GGA-PBEsol gives ScAuV2O7 (C2) a calculated bandgap energy of 1.81 eV.
GGA-PBEsol predicts that Zn2N (P4_2/mnm) has a calculated bandgap energy of 0.00 eV.
DFT-LDA gives SrFe2HfO6 (P-6m2) a calculated bandgap energy of 0.00 eV.
HSE06 hybrid DFT gives Ga2Al2N3P (R3m) (+1% equibiaxial strain in (0001)) a calculated bandgap energy of 0.00 eV.
GGA-PBEsol predicts that Pd3In7 (Im-3m) has a calculated bandgap energy of 0.00 eV.
evGW@r²SCAN gives Li2CdTe2 (P2_1/m) (pressure: 0.5 GPa) a calculated bandgap energy of 1.91 eV.
DD-RSH-CAM predicts that C6Al2Cl10N2S4 (P-1) (pressure: 1 GPa) has a calculated bandgap energy of 2.32 eV.
HSE12s gives K2AuGaF6 (C2/m) a calculated bandgap energy of 5.04 eV.
HSE06 hybrid DFT gives SrMnP (P4/nmm) (pressure: 3 GPa) (remark: doubtful: the cell isn't fully relaxed) a calculated bandgap energy of 0.00 eV.
HSE06 hybrid DFT gives Ca4ZnO5 (I4) a calculated bandgap energy of 4.81 eV.
r2SCAN meta-GGA predicts that Ga2Al4N3P3 (Cm) has a calculated bandgap energy of 0.61 eV.
Experiment gives Ba2BiTaO6 (R-3) a band gap of 3.2 eV (film, 40 nm, optical absorption). HSE06 hybrid DFT predicts that cubic Ba2BiTaO6 (Fm-3m) has a calculated bandgap energy of 3.71 eV.
rSCAN predicts that 1T-TaS2 has a calculated bandgap energy of 0.00 eV.
AM05 gives HfPdP (P-62m) (lattice parameters set to HfPdAs values) a calculated bandgap energy of 0.00 eV.
Experimentally, WS2 (P63/mmc) has a band gap of 1.32 eV (indirect, bulk). LDA (VWN) predicts that 2H-WS2 (P63/mmc) has a calculated bandgap energy of 0.96 eV.
HSE06 hybrid DFT gives La2RhPt3Sn4 (P-4m2) (at 6 GPa) a calculated bandgap energy of 0.00 eV.
In the lab, Ar (Fm-3m) shows a band gap of 14.2 eV (fcc). HISS gives fcc Ar (Fm-3m) a calculated bandgap energy of 11.04 eV.
GGA-PBEsol gives Ba3Ge4 (Cmmm) ((001)-plane biaxial strain: -1.5%, cell clamped out of plane) a calculated bandgap energy of 0.00 eV.
Measurements on unstrained NbS3 (P-1) find a band gap of 1.0 eV (photoconduction edge). HSE06+D3 predicts that NbS3-I (P-1) (+1.6% biaxial strain in the (001) plane, other dimensions held) has a calculated bandgap energy of 1.23 eV.
Measurements on unstrained RuAl2 (Fddd) find a band gap of 0.3 eV (polycrystal, 95% dense, Arrhenius fit of resistivity above 500 K). TPSS gives RuAl2 (Fddd) (+3.6% uniaxial strain along [010], other dimensions held) (remark: doubtful: the gap is so narrow that the bands may be crossed or inverted) a calculated bandgap energy of 0.09 eV.
In experiments on unstrained Si3N4 (cubic spinel, Fd-3m), the band gap is 4.8 eV (powder, soft X-ray absorption and emission spectroscopy). HSE06 hybrid DFT predicts that cubic Si3N4 ((111)-plane biaxial strain: +3%, cell clamped out of plane) has a calculated bandgap energy of 4.10 eV.
HSE06 hybrid DFT gives B2 CaCd (Pm-3m) a calculated bandgap energy of 0.00 eV.
HSE06 hybrid DFT gives V9Se8 (P1) a calculated bandgap energy of 0.00 eV.
r²SCANh gives ZnSb2SeSCl2 (Cm) (lattice parameters set to HgSb2SeSCl2 values) a calculated bandgap energy of 1.02 eV.